{"formula": "lead bismuth oxyiodide", "sg": "P21/m, no. 11", "xc": "r2SCAN", "formation energy [eV/atom]": -1.2}
{"formula": "barium iodate", "sg": "C2/c, no. 15", "xc": "PBE", "formation energy [eV/atom]": -1.1, "experiment": "formation enthalpy = -1027 kJ/mol, or -1.183 eV/atom (compiled standard thermochemical table)"}